First-principles data

## zinc-blende HgSe (space group F-43m)
LDA results
cell volume per atom: 28.4 Å³/atom
experimental value: volume 28.15 Å³/atom (diffraction)

## SnAl (space group P63/mmc)
PBE results
cell volume per atom: 29.8 Å³/atom

## hcp Ag, initially HCP
SCC-DFTB (tight binding) results
cell volume per atom: 19.3 Å³/atom
experimental value: volume 17.81 Å³/atom (diffraction)

## stishovite (SiO2), under uniaxial strain of +1.5% in the [110] direction
CHGNet 0.3.0 (machine-learned potential) results
cell volume per atom: 8.1 Å³/atom
experimental value: unstrained SiO2 (P42/mnm): volume 7.79 Å³/atom (diffraction)

## hcp Co (space group P63/mmc)
PBEsol results
cell volume per atom: 10.3 Å³/atom
experimental value: volume 11.08 Å³/atom (diffraction)

## PbAs2O6 (space group P-31m)
RPBE results
cell volume per atom: 14.0 Å³/atom

## Fe2Co3Ni3 (space group P-4m2)
PET-OMat-S (machine-learned potential) results
cell volume per atom: 11.0 Å³/atom

## MgZr2TiBi2 (space group Immm), (001) in-plane biaxial strain of +2%
MACE-MPA-0 (machine-learned potential) results
remark: doubtful: it relaxed to a cell whose proportions differ from the given one's by over 8%
cell volume per atom: 23.2 Å³/atom

## KNaNiF4 (space group I4mm), under uniaxial strain of -2% in the [110] direction
PET-OMat-S+D3(BJ) (machine-learned potential) results
cell volume per atom: 14.0 Å³/atom

## HfTiV2O8 (space group Cm), (010) in-plane biaxial strain of +1.2%
PBEsol results
cell volume per atom: 12.0 Å³/atom

## Pb6S5Se (space group P-3m1)
MACE-MPA-0 (machine-learned potential) results
cell volume per atom: 27.7 Å³/atom

## Heusler LaCu2In, under uniaxial strain of -4.5% in the [111] direction
r²SCAN results
cell volume per atom: 19.9 Å³/atom
experimental value: unstrained LaCu2In (Fm-3m): volume 20.04 Å³/atom (diffraction)

## TaGeSi (space group I4mm), -0.75% biaxial strain in the (001) plane
PET-OMAD-S (machine-learned potential) results
cell volume per atom: 15.0 Å³/atom

## Fe2Ga (space group Cmmm)
MACE-MPA-0 (machine-learned potential) results
cell volume per atom: 12.9 Å³/atom

## TiTaSiGe (space group Pmm2), (010) in-plane biaxial strain of +1.6%
PET-OMAD-S (machine-learned potential) results
cell volume per atom: 15.8 Å³/atom

## Nb4Co2B (space group Fd-3m)
PBE results
cell volume per atom: 14.7 Å³/atom

## PtNiGeSi (space group Pm), (100) in-plane biaxial strain of +3%
PBEsol results
cell volume per atom: 14.5 Å³/atom

## CaSeS (space group Cc)
PBE results
cell volume per atom: 24.5 Å³/atom

## rock-salt AlAs
PBEsol results
cell volume per atom: 18.1 Å³/atom
experimental value: AlAs (F-43m): volume 22.67 Å³/atom (diffraction)

## CoAl2 (space group P-3m1), ferromagnetic
LDA results
cell volume per atom: 13.0 Å³/atom

## Al2AsP (space group F-43m)
PET-OMAD-S (machine-learned potential) results
cell volume per atom: 21.6 Å³/atom

## MoCoSi (space group F-43m), (001) in-plane biaxial strain of -2%
PET-OMat-S (machine-learned potential) results
cell volume per atom: 14.0 Å³/atom

## Pb4CGe3 (space group Amm2)
PBEsol results
cell volume per atom: 27.9 Å³/atom

## SnPb2SiGe4 (space group Amm2), -0.75% biaxial strain in the (010) plane
r²SCAN results
cell volume per atom: 27.9 Å³/atom

## PtPd2 (space group I4/mmm), under uniaxial strain of -1% in the [100] direction
SevenNet-0 (machine-learned potential) results
cell volume per atom: 15.5 Å³/atom

## MgZn3O4 (space group P3m1), -1.2% biaxial strain in the (0001) plane
rigid-ion Morse (force field) results
cell volume per atom: 11.6 Å³/atom

## B1 HfC
SCAN results
cell volume per atom: 12.3 Å³/atom

## tetragonal LiInO2, (001) in-plane biaxial strain of +3%
r2SCAN+rVV10 results
cell volume per atom: 11.0 Å³/atom

## Nd2NiO4 (space group I4/mmm), (110) in-plane biaxial strain of -1%
PBEsol results
cell volume per atom: 12.2 Å³/atom
experimental value: unstrained Nd2NiO4 (I4/mmm): volume 12.96 Å³/atom (diffraction)

## Cd3HgS3Se (space group Pm), under uniaxial strain of -1.5% in the [001] direction
Stillinger-Weber (force field) results
cell volume per atom: 25.4 Å³/atom

## YAH (YAlO3)
PBEsol results
cell volume per atom: 11.7 Å³/atom
experimental value: volume 12.34 Å³/atom (diffraction)

## CuCrSiO4 (space group Pnma)
PBE+U results
cell volume per atom: 10.8 Å³/atom